Calculated properties

Pd(IO3)2 in Pbca by HSEsol → unit cell dimension a 5.753 Å, cell parameter along the b axis 6.015 Å, c lattice constant 15.017 Å [lab value: a = 5.839, b = 6.037, c = 15.071 Å (293 K, diffraction, on the paper's own axes)]
lanthanum telluride (La₃Te₄) in I4̄3d, No. 220 by r2SCAN → formation energy from the elements -1.85 eV per atom